DFT results

We ran TASK on rubidium cobalt hydride (Rb3CoH6) (Fm-3m) (+2.4% biaxial strain in the (111) plane) and found that its median energy of the optical transitions is 9.155 eV.

We ran r2SCAN on W3Co2Al3 intermetallic (P-62m) (-2.4% biaxial strain in the (11-20) plane) and found that its strain normal to the (11-20) plane is 3.642 %.

We ran HSE06+D3 on COTe (R3m) (at 0.5 GPa) and found that its lowest optical phonon at the zone centre (negative if imaginary) is 81.55 cm⁻¹.

When Ti5Mo4Al intermetallic (P4/mmm) is calculated with v2-sregTM, the density of states within about 0.2 eV of the Fermi level is 1.356 states/eV per atom.

When L21 FeCo2Ga (+1.6% biaxial strain in the (001) plane, other dimensions held) is calculated with PBEsol+DMFT, the theoretical band gap is 0.00 eV. When unstrained FeCo2Ga (Fm-3m) is measured, the band gap is 0 eV (metallic, no gap).

We ran r2SCAN on Cs2UO2Cl4 (C2/m) (+3% biaxial strain in the (010) plane) and found that its static dielectric constant is 6.7.

We ran MVS on Ce3Co2Zn2 (C2/m) and found that its density of states within about 0.2 eV of the Fermi level is 1.501 states/eV per atom.

We ran HSE06 on Sc3Co2Zn (P4/mmm) (no spin) and found that its theoretical band gap is 0.00 eV.